Calculated properties

Calculations on FrK2AgAu2As2 in C2/m with DFT-PBEsol yield a theoretical band-gap energy of 0.6 eV. Calculations on InMgSbSn in P4mm with SevenNet-l3i5 (machine-learned potential) yield a mean atomic volume of 26 Å3/atom. With hybrid DFT (HSE06), we obtain for Cu₃Ge₄O₁₂Sr in Im-3 (+2% biaxial strain in (001), no Poisson relaxation) a largest atomic spin magnetic moment of 0.743 μB, a ΔE vs. the undeformed cell of 12.00 meV/atom and a mean in-plane stress (negative in compression) of 9.984 GPa. Calculations on MoN₄W in P-6m2 (+3% biaxial strain in (11-20), no Poisson relaxation) with DFT-PBEsol yield an electron band mass of 0.51 mₑ. Calculations on CuInS in R-3m with vdW-DF-cx (remark: doubtful: it includes the strain energy of another functional's geometry) yield an E_form of 0.0 eV/atom. Calculations on C4H6N2Te2Ge in Pmmn (at 2 GPa) with HSE06+D3(BJ) yield a theoretical E_g^dir of 2.992 eV. Calculations on MnNi₂ in P2₁/m (uniaxial [100] strain of +3%, laterally clamped) with SevenNet-0 (machine-learned potential) yield a ΔE vs. the undeformed cell of 5.824 meV/atom and a uniaxial stress (tension positive) of 5.291 GPa. Calculations on Sr2Cu3O5 in Immm (-1.5% biaxial strain in the (001) plane) with DFT (r2SCAN) yield a cell length a of 3.377 Å, a cell length b of 3.858 Å, a unit-cell edge length c of 18.76 Å, a theoretical density of 6.058 g/cm^3, a mean NN distance of 2.060 Å and a shortest O nearest-neighbour distance of 1.929 Å. Calculations on LaRbS₂ in R-3m with DFT-PBEsol yield a m_h* (harmonic average over directions) of 0.754 mₑ. With DFT-PBEsol, we obtain for Ge₂PbSe₃ in P2₁/m a mean atomic volume of 24 Å3/atom. Calculations on Pb₄Se₇Sn₃ in R3m with SevenNet-0 (machine-learned potential) yield a mean atomic volume of 29 Å3/atom. With DFT (LDA), we obtain for Fe2ZnSi in P4/mmm (+4.5% uniaxial strain along [001]) an orbital moment m_orb of the most strongly magnetic element of 0.039 μB. With DFT-PBEsol, we obtain for Ce₃Ge₂Pt₄Si₂ in Immm (external pressure of 6 GPa) a density of states N(E) averaged over approximately E_F ± 0.4 eV of 2.354 states/eV per atom, a largest atomic spin magnetic moment of 0.004 μB and a spin polarization P close to the Fermi level of 3.76 %. With hybrid DFT (HSE06), we obtain for CuIr in Pm-3m a net magnetic moment μ of 0.6 μ_B/atom. With TASK, we obtain for LiCd2InSe4 in I-42m (+3% biaxial strain in the (001) plane, other dimensions held) a theoretical E_g^dir of 2.368 eV. With HISS, we obtain for C₄H₈N₂O₂Se in P-1 (external pressure of 3 GPa) a theoretical band-gap energy of 3.4 eV. With hybrid DFT (HSE06), we obtain for Mo₂V in I4/mmm a theoretical band-gap energy of 0.0 eV. Calculations on B₂CoFe₂ in Immm (external pressure of 5 GPa) with DFT-PBEsol yield a density of states N(E) averaged over approximately E_F ± 0.2 eV of 0.760 states/eV per atom, a spin polarization P close to the Fermi level of -24.62 %, a largest atomic spin magnetic moment of 1.606 μB, a magneto-crystalline anisotropy energy per atom (positive values indicate an easy axis) of -0.053 meV/atom, a MAE per unit volume (positive for easy-axis anisotropy) of -1.026 MJ/m³ and an orbital moment m_orb of the most strongly magnetic element of 0.031 μB. Calculations on W18O49 in P2/m (-0.75% biaxial strain in the (001) plane) with r2SCAN+SOC yield a mean atomic volume of 13 Å3/atom. In the lab, unstrained W18O49 (P2/m) shows a volume of 13.16 Å³/atom (diffraction). With DFT (r2SCAN), we obtain for Cd₅Hg₃S₈ in P3m1 a mean atomic volume of 26 Å3/atom. Calculations on CGa₂Hf₂ in R-3m with DFT-PBEsol (remark: without LO-TO splitting) yield a top zone-centre optical mode of 632 1/cm. Calculations on Nb₂PtV₂ in Pm (Pm configuration, 52% heteroatomic pairs) with DFT (LDA) (remark: doubtful: it includes the strain energy of another functional's geometry) yield an E_form of -0.2 eV/atom. With PBE0, we obtain for Cd₄Se₅TeZn₂ in P3m1 a mean atomic volume of 28 Å3/atom. Calculations on HfO₄Sn in Pmn2₁ (+3% strain applied along the [001] axis) with r2SCAN+rVV10 yield a mean atomic volume of 12 Å3/atom. With WC, we obtain for AsBa₂O₆Ta in Fm-3m a theoretical E_g^dir of 2.300 eV. Calculations on C8H4N2 in P21/c with rVV10 yield a theoretical band-gap energy of 3.1 eV. With hybrid DFT (HSE06), we obtain for Al₄Cu₂MoNb in C222 a theoretical band-gap energy of 0.0 eV. Calculations on AlMg₂Ti in P4/mmm with PBEsol+DMFT yield a theoretical band-gap energy of 0.0 eV. With DFT-PBEsol, we obtain for Ni3Pd3Sn2 in P21/m (+1.5% shear strain between [001] and [010]) a density of states N(E) averaged over approximately E_F ± 0.4 eV of 0.687 states/eV per atom, a ΔE vs. the undeformed cell of 0.641 meV/atom and a shearing stress of 0.954 GPa. With DFT-PBEsol, we obtain for Al₃RuTi in P3m1 a reflectance at 589 nm of 50.34 %, an optical constant n at 589 nm of 3.089, a k at 589 nm of 2.857, an optical constant n at 193 nm of 1.414 and a k at 193 nm of 2.452. With rev-vdW-DF2, we obtain for As₂GeTe₄ in R-3m a mean atomic volume of 28 Å3/atom. Calculations on AsSc₄SnTe₂ in P2/m (lattice fixed to that of Sc₄GeAsTe₂) with DFT (r2SCAN) yield a mean NN distance of 2.786 Å and an avg. NN distance at the Sn site (6 neighbors) of 2.803 Å.